Calculated properties

Crystal	Symmetry	Case	observed	Method	Remark	Result
In₂Ga₃AsBi₄	R3m	-	-	PBEsol	-	DOS within ~0.2 eV of E_F 0.175 states/eV per atom
LuTeCl	P4/nmm	-	-	r2SCAN	-	CBM effective mass 0.38 m₀
CsK2Sb	Fm-3m	-	-	PET-OMAD-S (machine-learned potential)	-	compression modulus 14 GPa
cobalt palladium silicide (CoPdSi)	F4̄3m	-	-	r2SCAN	-	DOS within ~0.2 eV of E_F 0.569 states/eV per atom; mean carrier speed at the Fermi energy 4.932 10⁵ m/s; Drude plasma energy ħω_p averaged over directions 5.610 eV; bulk resistivity × MFP, directional mean 9.073 10⁻¹⁶ Ω m²
Fe-Co-Ga compound FeCo₂Ga	Fm3̄m	+0.75% axial strain in the [111] direction	unstrained FeCo2Ga (Fm-3m): band gap = 0 eV (metallic, no gap)	HSE06	-	computed energy gap 0.00 eV
Mg-Y-Cu compound MgYCu₂	P6₃/mmc	-	-	HSE06	-	computed energy gap 0.00 eV
strontium magnesium arsenide (SrMg₅As₄)	P3̄m1	-	-	PBEsol	-	CBM effective mass 0.37 m₀
Zn₂SnGeN₄	I4̄	-	-	PET-OMat-S+D3(BJ) (machine-learned potential)	-	lowest optical-branch frequency at the BZ center (negative for an imaginary mode) 148.1 cm^-1; mean phonon thermal conductivity κ_ph at a temperature of 300 K 41.54 W m-1 K-1; basal-plane (⊥ c) lattice thermal conductivity at room temperature 41.31 W m-1 K-1; c-axis lattice thermal conductivity at room temperature 41.99 W m-1 K-1; κ_l,avg (300 K, no isotope scattering) 45.19 W m-1 K-1
Cu₂InBTe₂Se₂	P1	-	-	r2SCAN	-	orientationally averaged effective hole mass (harmonic average) 0.245 m₀; maximum phonon frequency at Γ (simulation cell) 508.6 cm^-1; enthalpy of mixing ΔH_mix from the I4̄ end members Cu₂InBSe₄ and Cu₂InBTe₄ 14.77 meV/atom
tungsten molybdenum oxide (WMoO₄)	R3m	-	-	rVV10	-	elastic stiffness constant C13 14.87 GPa; elastic stiffness constant C33 65.06 GPa; elastic stiffness constant C44 13.30 GPa; polycrystalline Poisson's ratio ν (Hill average) 0.267
Ru-Ni-Al compound RuNi₄Al₅	P4/mmm	-	-	r2SCAN	-	ρ_calc 6.459 g/cm³; mean nearest-neighbour (NN) spacing 2.500 angstrom; cell parameter a 2.921 angstrom; cell length c 14.18 angstrom; mean distance d_avg of the 14 nearest atoms from the Ni site 2.666 angstrom
Pt₃TeS₃Se₂	Cm	-	-	LDA	-	DOS within ~0.2 eV of E_F 0.202 states/eV per atom
Nb-In compound NbIn₃	I4/mmm	-	-	PBEsol+DMFT	-	maximum long-time d-shell magnetic moment in the paramagnetic phase 0.103 Bohr magnetons; largest unscreened (instantaneous) d-shell local moment 1.770 Bohr magnetons; quasiparticle mass enhancement 1.131
ZrSi2	P6222	-	-	HSE12s	doubtful: it includes the strain energy of another functional's geometry	relative energy E_rel (reference: Cmcm structure) 156.0 meV/atom
Y₂SSe₂	R3̄m	-	-	PET-OMAD-S+D3(BJ) (machine-learned potential)	-	lowest optical-branch frequency at the BZ center (negative for an imaginary mode) 68.51 cm^-1
rhodium palladium antimonide (Rh₂PdSb)	I4/mmm	-	-	PBEsol	-	atomic volume 15.2 Å³/atom
RuNi3Al4	P4/mmm	-	-	PBEsol	-	lowest optical-branch frequency at the BZ center (negative for an imaginary mode) 110.2 cm^-1
Sn₂TiS₃Se₃	P3m1	under 2 GPa pressure	-	PBEsol+DMFT	-	maximum long-time d-shell magnetic moment in the paramagnetic phase 0.039 Bohr magnetons; largest unscreened (instantaneous) d-shell local moment 1.438 Bohr magnetons
Ca2CN2F2	P-3m1	-	-	PBEsol	-	lowest optical-branch frequency at the BZ center (negative for an imaginary mode) 103.2 cm^-1; average high-frequency dielectric constant 2.799; mean phonon thermal conductivity κ_ph at a temperature of 300 K 6.939 W m-1 K-1; basal-plane (⊥ c) lattice thermal conductivity at room temperature 8.102 W m-1 K-1; c-axis lattice thermal conductivity at room temperature 4.612 W m-1 K-1; κ_l,avg (300 K, no isotope scattering) 6.978 W m-1 K-1
lead aluminum niobium oxide (Pb₂AlNbO₆)	Fm3̄m	-	-	SOGGA	-	atomic volume 11.9 Å³/atom
Na₂LiTaSSe₃	Cm	-	-	PBEsol	-	compression modulus 9 GPa
Ag3Y6Al2In	Immm	on the lattice of Mg3Y6Al2In	-	PBEsol	without LO-TO splitting	highest-frequency Γ mode without LO–TO splitting 226 cm^-1
Ta-Rh-Ir-Al compound TaRhIrAl	Pmmm	-	-	r2SCAN	-	atomic volume 14.9 Å³/atom
Ta-W-Ir compound TaWIr₆	P4/mmm	-	-	PET-OMat-S (machine-learned potential)	-	atomic volume 14.9 Å³/atom
Rb₂GeF₄Br₂	I4/mmm	-	-	PET-MAD-S 1.6+D3(BJ) (machine-learned potential)	-	Voigt–Reuss–Hill shear modulus 3.95 GPa; Hill-averaged Young's modulus 11.11 GPa; elastic stiffness constant C11 37.39 GPa; elastic stiffness constant C12 8.77 GPa; elastic stiffness constant C13 13.08 GPa; elastic stiffness constant C33 31.16 GPa
HfNb3C2P2	P3m1	-	-	r2SCAN	-	lowest optical-branch frequency at the BZ center (negative for an imaginary mode) 111.3 cm^-1
Bi3AsSe6	R3m	-	-	r2SCAN+D3(BJ)	without LO-TO splitting	highest-frequency Γ mode without LO–TO splitting 208 cm^-1
lanthanum aluminum selenide (LaAlSe₂)	P2₁/m	-	-	r2SCAN	without LO-TO splitting	highest-frequency Γ mode without LO–TO splitting 351 cm^-1
AgTlSnCl3F3	P1	-	-	LAK	doubtful: it includes the strain energy of another functional's geometry	heat of formation -1.84 eV atom⁻¹
beta-molybdenum monoboride	-	+1% (010) biaxial strain, out-of-plane dimension fixed	-	PBEsol	without LO-TO splitting	highest-frequency Γ mode without LO–TO splitting 669 cm^-1
barium lead sulfide (BaPb₂S₃)	P3̄m1	-	-	PBEsol	-	compression modulus 55 GPa
silver bismuth sulfide (AgBi₃S₆)	P1̄	-1.6% axial strain in the [010] direction	-	PBEsol	-	atomic volume 23.9 Å³/atom